At the r²SCAN+DMFT at 600 K, paramagnetic level, Ca6NbO8 (Fm-3m) shows a maximum instantaneous local moment along a single axis (DMFT) of 1.46 Bohr magnetons and a DMFT long-time local moment along one axis in the paramagnetic state, maximum over sites of 0.87 Bohr magnetons. According to r²SCAN+DMFT at 600 K, paramagnetic, CrNa2F4 (P21/c, #14) has a maximum instantaneous local moment along a single axis (DMFT) of 3.94 Bohr magnetons, a DMFT long-time local moment along one axis in the paramagnetic state, maximum over sites of 3.92 Bohr magnetons and a calculated energy gap of the paramagnetic state from dynamical mean-field theory of 3.88 eV. At the r²SCAN+DMFT at 600 K, paramagnetic level, Mg2RuO4 (P4122) shows a maximum instantaneous local moment along a single axis (DMFT) of 1.99 Bohr magnetons, a DMFT long-time local moment along one axis in the paramagnetic state, maximum over sites of 1.52 Bohr magnetons and a paramagnetic DMFT band gap of 0.0 eV. According to r²SCAN+DMFT at 600 K, paramagnetic, RuZnO4 (P2/c, #13) has a maximum instantaneous local moment along a single axis (DMFT) of 1.80 Bohr magnetons, a DMFT long-time local moment along one axis in the paramagnetic state, maximum over sites of 0.72 Bohr magnetons and a calculated energy gap of the paramagnetic state from dynamical mean-field theory of 0.0 eV. At the r²SCAN+DMFT at 600 K, paramagnetic level, VCa2O3 (P-3m1, #164) shows a maximum instantaneous local moment along a single axis (DMFT) of 2.99 Bohr magnetons, a DMFT long-time local moment along one axis in the paramagnetic state, maximum over sites of 2.91 Bohr magnetons and a calculated energy gap of the paramagnetic state from dynamical mean-field theory of 3.4 eV. According to r²SCAN+DMFT at 600 K, paramagnetic, MgNi4O9 (P2/c, #13) has a maximum instantaneous local moment along a single axis (DMFT) of 1.85 Bohr magnetons and a DMFT long-time local moment along one axis in the paramagnetic state, maximum over sites of 1.77 Bohr magnetons. At the r²SCAN+DMFT at 600 K, paramagnetic level, CuV2O6 (P-1) shows a maximum instantaneous local moment along a single axis (DMFT) of 0.92 Bohr magnetons and a DMFT long-time local moment along one axis in the paramagnetic state, maximum over sites of 0.79 Bohr magnetons. According to r²SCAN+DMFT at 600 K, paramagnetic, perovskite VCdO3 has a maximum instantaneous local moment along a single axis (DMFT) of 1.56 Bohr magnetons, a DMFT long-time local moment along one axis in the paramagnetic state, maximum over sites of 0.64 Bohr magnetons and a calculated energy gap of the paramagnetic state from dynamical mean-field theory of 0.0 eV. According to PBEsol+DMFT at 600 K, paramagnetic, HfNi2O4 (Fd-3m, #227) has a maximum instantaneous local moment along a single axis (DMFT) of 1.91 Bohr magnetons, a DMFT long-time local moment along one axis in the paramagnetic state, maximum over sites of 1.87 Bohr magnetons and a calculated energy gap of the paramagnetic state from dynamical mean-field theory of 4.56 eV. According to r²SCAN+DMFT at 600 K, paramagnetic, K2AgF4 (P21/c) has a maximum instantaneous local moment along a single axis (DMFT) of 0.95 Bohr magnetons, a DMFT long-time local moment along one axis in the paramagnetic state, maximum over sites of 0.88 Bohr magnetons and a calculated energy gap of the paramagnetic state from dynamical mean-field theory of 4.3 eV. According to r²SCAN+DMFT at 600 K, paramagnetic, rhombohedral NiPrO3 (remark: 4f moments left out; 4f levels left out) has a maximum instantaneous local moment along a single axis (DMFT) of 1.34 Bohr magnetons, a DMFT long-time local moment along one axis in the paramagnetic state, maximum over sites of 0.55 Bohr magnetons and a calculated energy gap of the paramagnetic state from dynamical mean-field theory of 0.0 eV. According to PBEsol+DMFT at 600 K, paramagnetic, Fe4CdMgO8 (F-43m, #216) has a maximum instantaneous local moment along a single axis (DMFT) of 4.75 Bohr magnetons, a DMFT long-time local moment along one axis in the paramagnetic state, maximum over sites of 4.72 Bohr magnetons and a calculated energy gap of the paramagnetic state from dynamical mean-field theory of 4.2 eV. According to r²SCAN+DMFT at 600 K, paramagnetic, Ru3Ba2O10 (C2/m, #12) has a maximum instantaneous local moment along a single axis (DMFT) of 1.80 Bohr magnetons, a DMFT long-time local moment along one axis in the paramagnetic state, maximum over sites of 0.75 Bohr magnetons and a paramagnetic DMFT band gap of 0.0 eV. At the PBEsol+DMFT at 600 K, paramagnetic level, Ruddlesden-Popper Fe3Sr4O10 shows a maximum instantaneous local moment along a single axis (DMFT) of 4.02 Bohr magnetons, a DMFT long-time local moment along one axis in the paramagnetic state, maximum over sites of 3.88 Bohr magnetons and a calculated energy gap of the paramagnetic state from dynamical mean-field theory of 0.0 eV. According to r²SCAN+DMFT at 600 K, paramagnetic, Cu2LaO4 (C2/c, #15) has a maximum instantaneous local moment along a single axis (DMFT) of 0.90 Bohr magnetons and a DMFT long-time local moment along one axis in the paramagnetic state, maximum over sites of 0.70 Bohr magnetons. According to PBEsol+DMFT at 600 K, paramagnetic, VHfI6 (P-31m, #162) has a maximum instantaneous local moment along a single axis (DMFT) of 3.15 Bohr magnetons, a DMFT long-time local moment along one axis in the paramagnetic state, maximum over sites of 3.01 Bohr magnetons and a calculated energy gap of the paramagnetic state from dynamical mean-field theory of 1.37 eV. According to r²SCAN+DMFT at 600 K, paramagnetic, orthorhombic CrVO4 (Cmcm) has a maximum instantaneous local moment along a single axis (DMFT) of 3.03 Bohr magnetons, a DMFT long-time local moment along one axis in the paramagnetic state, maximum over sites of 2.88 Bohr magnetons and a calculated energy gap of the paramagnetic state from dynamical mean-field theory of 2.33 eV. In the lab, CrVO4 (Cmcm) shows a band gap of 2.62 eV (orthorhombic CrVO4-type (phase III), powder, 300 K, optical absorption). At the r²SCAN+DMFT at 600 K, paramagnetic level, SnMnF6 (R-3, #148) shows a maximum instantaneous local moment along a single axis (DMFT) of 4.92 Bohr magnetons, a DMFT long-time local moment along one axis in the paramagnetic state, maximum over sites of 4.92 Bohr magnetons and a calculated energy gap of the paramagnetic state from dynamical mean-field theory of 3.62 eV. According to PBEsol+DMFT at 600 K, paramagnetic, MnRbF4 (P21/c, #14) has a maximum instantaneous local moment along a single axis (DMFT) of 3.98 Bohr magnetons, a DMFT long-time local moment along one axis in the paramagnetic state, maximum over sites of 3.93 Bohr magnetons and a calculated energy gap of the paramagnetic state from dynamical mean-field theory of 2.85 eV. At the PBEsol+DMFT at 600 K, paramagnetic level, MnBa2O4 (I4/mmm, #139) shows a maximum instantaneous local moment along a single axis (DMFT) of 3.18 Bohr magnetons, a DMFT long-time local moment along one axis in the paramagnetic state, maximum over sites of 2.97 Bohr magnetons and a paramagnetic DMFT band gap of 1.1 eV. According to r²SCAN+DMFT at 600 K, paramagnetic, VScO3 (Pnma, #62) has a maximum instantaneous local moment along a single axis (DMFT) of 2.12 Bohr magnetons and a DMFT long-time local moment along one axis in the paramagnetic state, maximum over sites of 1.91 Bohr magnetons.